Simulation summary

When krypton (Kr) (Fm3̄m, cubic) (+2% isotropic strain within the (111) plane) is calculated with DD-RSH-CAM, the computed lowest direct bandgap is 12.58 eV. In experiments on unstrained Kr (solid, Fm-3m), the band gap is 11.6 eV (single crystal). When Li₂CdSTe (P3m1, trigonal) (+1.5% isotropic strain within the (0001) plane) is calculated with WC, the computed lowest direct bandgap is 1.597 eV. We ran M06-SX on magnesium pyrovanadate (Mg₂V₂O₇) (P1̄, triclinic) (-3% isotropic strain within the (001) plane) and found that its computed lowest direct bandgap is 5.476 eV. When MgCdZn₃Se₅ (Imm2, orthorhombic) is calculated with DFT-PBEsol, the computed lowest direct bandgap is 1.159 eV. We ran HSEsol on rutile nickel(II) fluoride (P4₂/mnm, tetragonal) and found that its computed lowest direct bandgap is 5.713 eV and its highest spin magnetic moment among all atomic sites is 1.776 μ_B. When it is measured, the band gap is 9.0 eV and the ordered moment is 2 μB (rutile, for Ni). We ran DFT-HSE06 on ZrS₂O₈ (C2/m, monoclinic) (same cell size and shape as PtS₂O₈) and found that its computed lowest direct bandgap is 5.405 eV and its median energy of optical transitions is 12.88 eV. We ran SCAN+rVV10 on BaMgPH (P4/nmm) and found that its computed lowest direct bandgap is 1.956 eV. We ran GW (G₀W₀@r2SCAN) on K₂TaNbO₆ (R3m, rhombohedral) and found that its computed lowest direct bandgap is 3.576 eV. We ran HISS on C12H12Cl4N2Ni (P-1) and found that its computed lowest direct bandgap is 3.007 eV. We ran GLLB-SC on Zn3SeTe2 (C222) and found that its computed lowest direct bandgap is 0.748 eV. When Cu3NbSeTe3 (R3m) is calculated with DFT-PBEsol, the computed lowest direct bandgap is 1.413 eV. We ran DFT-HSE06 on MgScAlTe4 (I-4) and found that its computed lowest direct bandgap is 2.515 eV and its direction-averaged hole mass mh (harmonic mean) is 0.933 mₑ. We ran DFT-HSE06 on Ba₂HfO₄ (I4/mmm, tetragonal) and found that its computed lowest direct bandgap is 5.064 eV, its modulus of rigidity (Hill average) is 63.04 GPa, its VRH-averaged elastic modulus E is 160.7 GPa, its elastic tensor component C11 is 239.8 GPa, its elastic tensor component C12 is 57.66 GPa and its elastic tensor component C13 is 69.56 GPa. When Pb₄S₃Te (C2/m, monoclinic) (under uniaxial strain of +1.5% in the [100] direction) is calculated with DFT-HSE06, the computed lowest direct bandgap is 1.008 eV, the strain energy is 0.990 meV/atom and the uniaxial stress (+ tensile, − compressive) is 0.777 GPa. We ran evGW0@r2SCAN on PdSBr (C2/m, monoclinic) and found that its computed lowest direct bandgap is 2.168 eV. When KAuCdTe₂ (P2/c, monoclinic) is calculated with DFT-r2SCAN, the computed lowest direct bandgap is 2.372 eV. We ran DFT-HSE06 on CaY2ZrO6 (R3) (+6.75% shear strain between [0001] and [11-20]) and found that its computed lowest direct bandgap is 6.332 eV, its strain energy is 13.34 meV/atom and its tangential stress is 4.472 GPa. When MgHg₂Be₂Te₅ (I4̄m2, tetragonal) is calculated with revTPSS, the computed lowest direct bandgap is 0.997 eV. When C₆H₄S₄ (P1̄, triclinic) (at 0.5 GPa) is calculated with HSE06+D3(BJ), the computed lowest direct bandgap is 2.578 eV and the direction-averaged hole mass mh (harmonic mean) is 2.175 mₑ. When PNO2F6 (C2/m) (at 0.5 GPa) is calculated with DD-PBE0, the computed lowest direct bandgap is 9.872 eV. When Cd3Zn5Te8 (R3m) (at 4.5 GPa) is calculated with DFT-PBEsol, the computed lowest direct bandgap is 0.965 eV. When AuAgCl₆ (P312, trigonal) is calculated with DFT-HSE06, the computed lowest direct bandgap is 1.363 eV. We ran M05 on CdB2O3F2 (P31m) and found that its computed lowest direct bandgap is 6.352 eV. We ran r2SCAN-L on HfTi₃O₈ (Immm, orthorhombic) (under uniaxial strain of -0.8% in the [100] direction) and found that its computed lowest direct bandgap is 2.325 eV. When BaGeAs₂O₈ (C2/m, monoclinic) (-0.8% isotropic strain within the (001) plane) is calculated with HSE12, the computed lowest direct bandgap is 5.661 eV and the median energy of optical transitions is 12.97 eV. When CdZnSSe (P6₃mc, hexagonal) is calculated with TASK, the computed lowest direct bandgap is 2.675 eV. Measurements on Cd0.5Zn0.5S0.5Se0.5 (wurtzite, P63mc) find a band gap of 2.43 eV (film, 300 K, optical transmission). We ran DFT-PBEsol on MgSc₂GeN₄ (I4̄2m, tetragonal) and found that its computed lowest direct bandgap is 3.033 eV. When SrIn₂SnO₆ (R3̄, rhombohedral) (+0.5% isotropic strain within the (0001) plane) is calculated with DFT-HSE06, the computed lowest direct bandgap is 3.926 eV, the strain energy is 0.647 meV/atom and the mean in-plane stress σ∥ (positive = tensile) is 1.529 GPa. When GaAlSe₂ (P6̄m2, hexagonal) (-1% isotropic strain within the (0001) plane) is calculated with HSE06+D3, the computed lowest direct bandgap is 2.651 eV, the median energy of optical transitions is 6.138 eV, the strain energy is 1.937 meV/atom and the mean in-plane stress σ∥ (positive = tensile) is -1.225 GPa. We ran HSE06+D3 on C₂₆H₈Br₂F₁₄N₂O₄ (P1̄, triclinic) (at 2 GPa) and found that its computed lowest direct bandgap is 2.480 eV. When CdHgZn₂S₄ (I4̄2m, tetragonal) is calculated with WC, the computed lowest direct bandgap is 0.835 eV. We ran HSE06+D3 on iodine pentafluoride (IF₅) (Cmc2₁, orthorhombic) (at 4 GPa) and found that its computed lowest direct bandgap is 6.125 eV.